Formula & Symmetry & System & Method & Remark & Result & measured \\
\hline
CdSnAsSb & I2$_{1}$2$_{1}$2$_{1}$ & - & PET-OMAD-S+D3(BJ) (machine-learned potential) & - & isotropic shear modulus μ (Hill approximation) 19.55 GPa; Young's modulus (Voigt–Reuss–Hill average) 52.07 GPa; ν$_{H}$ 0.332 & - \\
scheelite-type ScVO4 & I41/a & Se substituting for V, 1 in 8 & HSE & - & calculated gap between the highest occupied and lowest unoccupied levels 1.870 eV; M$_{tot}$ per cell 1 μB; highest spin magnetic moment among all atomic sites 0.799 μB & - \\
Ba$_{2}$VN$_{3}$ & Cmce & germanium at the nitrogen position (Ge$_{\mathrm{N}}$) (site 2 of 3), 1-in-12 replacement & DFT-LDA & doubtful: the moment doesn't fit the electron count, so bands are partly filled on this k-mesh & M$_{tot}$ per cell 0.658 μB; highest spin magnetic moment among all atomic sites 0.090 μB & - \\
IrPdCuGa & F$\bar{4}$3m & - & HSE & - & density of states within about 0.4 eV of the Fermi energy 0.256 states/eV per atom & - \\
LiMnAsO$_{5}$ & P$\bar{1}$ & - & mBEEF & - & calculated largest E$_{g}$ near the Fermi energy 1.246 eV; calculated gap between the highest occupied and lowest unoccupied levels 1.246 eV & - \\
Nb6C3N & R3 & P substituting for C (site 1 of 3), 1 in 12 & r²SCAN & - & energy of substitution 1.11 eV & - \\
WMoGeSi$_{3}$ & P4mm & - & r²SCAN+rVV10 & - & density of states within about 0.4 eV of the Fermi energy 0.117 states/eV per atom & - \\
HfMnIr$_{2}$Co$_{2}$Al$_{2}$ & P$\bar{4}$m2 & - & vdW-DF-C09 & - & density of states within about 0.4 eV of the Fermi energy 0.339 states/eV per atom; spin polarization near E$_{F}$ 31.17 %; highest spin magnetic moment among all atomic sites 3.130 μB & - \\
MoPd$_{12}$Au$_{3}$ & P4/mmm & nickel at the gold position (NiAu) (site 2 of 2), 1-in-6 replacement & GGA-PBEsol & doubtful & M$_{tot}$ per cell 1.227 μB & - \\
Tl$_{2}$HgSiSe$_{4}$ & I$\bar{4}$2m & (0 0 1)-oriented surface, t$_{film}$ = 13.4 Å & WC & - & WF 5.45 eV & - \\
MgCe & Pm$\bar{3}$m & (1 1 0)-oriented surface, t$_{film}$ = 8.0 Å & PBEsol+SOC & doubtful & density of states within about 0.2 eV of the Fermi energy 4.655 states/eV per atom & - \\
Pd4Ag & Immm & (110) surface, 9.0 Å film & HSE & doubtful: it includes the strain energy of another functional's geometry & surface energy 1.20 J/m^2 & - \\
hexagonal BaBr$_{2}$ & P$\bar{6}$2m & - & r²SCAN & - & atomic volume 34.2 Å^3/atom & BaBr2 (Pnma): volume 33.90 Å³/atom (diffraction) \\
cotunnite-type MnF$_{2}$ & - & - & N12 & not the ground state; doubtful: it includes the strain energy of another functional's geometry & ΔE$_{f}$ -2.16 eV per atom & MnF2 (P42/mnm): formation enthalpy -795.5 kJ/mol (298 K) \\
BiSBr & P2$_{1}$/m & - & TASK & - & conduction-band effective mass 0.45 m₀ & - \\
PdNb$_{2}$S$_{4}$Se$_{2}$ & C2/m & nanosheet, layer count 2 & HSE06+D3(BJ) & - & density of states within about 0.2 eV of the Fermi energy 0.141 states/eV per atom & - \\
Zr2Ir6B & P4/mmm & W substituting for Zr, 1 in 8 & HISS & - & density of states within about 0.4 eV of the Fermi energy 0.271 states/eV per atom & - \\
Si2CN4 & Pc & Pd substituting for Si, 1 in 8 & HSE & doubtful: it includes the strain energy of another functional's geometry & energy of substitution 8.09 eV & - \\
rock-salt PbSe & - & lithium at the lead position (LiPb), 1-in-16 replacement & GGA-PBEsol & - & energy of substitution -0.36 eV & - \\
LaBi2Sb2 & Cmcm & - & GGA-PBEsol & - & cell parameter a 4.480 Å; lattice parameter b 27.44 Å; cell length c 4.737 Å; density 9.128 g cm⁻³; mean distance to the closest neighbouring atom 3.258 Å; minimum interatomic distance 3.226 Å & - \\
Ti2NbAl3 & P-3m1 & - & GGA-PBEsol & - & density of states within about 0.2 eV of the Fermi energy 0.649 states/eV per atom; isotropic shear modulus μ (Hill approximation) 56.43 GPa; Young's modulus (Voigt–Reuss–Hill average) 146.9 GPa; C$_{11}$ 214.5 GPa; C$_{12}$ 121.0 GPa; C$_{13}$ 38.70 GPa & - \\
Mg2HgZn3Te6 & P3m1 & neutral Te vacancy (site 3 of 6), 36-atom cell, from the pure elements & r²SCAN+rVV10 & - & energy of formation 1.32 eV & - \\
HfZr2S4Se2 & P-3m1 & neutral Zr-on-Hf antisite, 63-atom cell, from the pure elements & DFT-LDA & doubtful: it includes the strain energy of another functional's geometry & energy of formation 0.01 eV & - \\
LiO & Pnma & - & r²SCAN & - & atomic volume 8.0 Å^3/atom & LiO (P63/mmc): volume 8.47 Å³/atom (diffraction) \\
Zn$_{3}$Ga$_{2}$Ge$_{3}$N$_{8}$ & P$\bar{4}$ & neutral germanium vacancy (VGe) (site 2 of 2), 32-atom host supercell, chemical potentials taken from the elemental phases & PET-OMat-S+D3(BJ) (machine-learned potential) & - & energy of formation 7.70 eV & - \\
NaSr$_{3}$PbB$_{3}$N$_{6}$ & R$\bar{3}$m & - & SCAN & doubtful: it includes the strain energy of another functional's geometry & ΔE$_{f}$ -1.04 eV per atom & - \\
cubic BaF$_{2}$ & - & neutral hydrogen interstitial (H$_{\mathrm{i}}$), barium-rich, 24 atoms/cell & GGA-PBEsol & - & energy of formation 2.29 eV & - \\
delafossite CuInO$_{2}$ & - & bromine at the oxygen position (BrO), 1-in-14 replacement & LAK & doubtful: it includes the strain energy of another functional's geometry & energy of substitution 4.28 eV & - \\
NbRh & P4/mmm & (101) surface, 6.8 Å film & TM & - & density of states within about 0.2 eV of the Fermi energy 1.181 states/eV per atom & - \\
CaMgAuIn & Cmc2$_{1}$ & (1 1 0)-oriented surface, t$_{film}$ = 8.2 Å & DFT-LDA & doubtful: it includes the strain energy of another functional's geometry & surface energy 1.25 J/m^2 & - \\
Ba$_{3}$Ti$_{3}$PO$_{8}$ & P1 & pair in the far arrangement & vdW-DF3-opt2 & doubtful: it includes the strain energy of another functional's geometry & pairwise interaction energy ΔE$_{int}$ (positive = repulsive) -0.972 eV & - \\
orthorhombic LaInO$_{3}$ & Pnma & - & GGA-PBEsol & - & atomic volume 13.9 Å^3/atom & volume 13.97 Å³/atom (295 K, diffraction) \\